Simulation summary

Formula & Symmetry & Method & Volume per atom [Å3/atom] & experimental value \\
\hline
orthorhombic TlPSe2S & Immm & r2SCAN+rVV10 & 26 & - \\
Ca2LaAu & Pnma & DFT-r2SCAN & 33 & - \\
ScPt2Al & Pmmm & DFT-r2SCAN & 16 & - \\
Rb3Hg2F7 & I4/mmm & DFT-r2SCAN & 20 & - \\
CsNa$_{2}$CuS$_{2}$ & I4/mmm, tetragonal & r2SCAN+rVV10 & 27 & - \\
LaMnSi2 & Pnma & DFT-r2SCAN & 20 & LaMnSi2 (Cmcm): volume 18.86 Å³/atom (293 K, diffraction) \\
C4H6FN3Zn & I-42d & r2SCAN+rVV10 & 10 & volume 9.76 Å³/atom (293 K, diffraction) \\
Rb$_{3}$K$_{2}$PuO$_{6}$ & C2/m, monoclinic & r2SCAN+U & 19 & - \\
Li$_{7}$PaSe$_{6}$ & R3, rhombohedral & DFT-r2SCAN & 22 & - \\
Pt2CuB & Cmcm & DFT-r2SCAN & 12 & - \\
SrMn$_{3}$(AsO$_{4}$)$_{3}$ & Imma, orthorhombic & r2SCAN+U & 13 & - \\
La3RhPt8 & R-3m & DFT-r2SCAN & 19 & - \\
RhIrAl2 & P4/mmm & DFT-r2SCAN & 13 & - \\
KCuInCl$_{6}$ & C2, monoclinic & r2SCAN+U+rVV10 & 27 & - \\
Cu3Al & Pmmn & DFT-r2SCAN & 12 & - \\
Na$_{4}$MnCr$_{3}$Se$_{8}$ & R$\bar{3}$m, rhombohedral & DFT-r2SCAN & 21 & - \\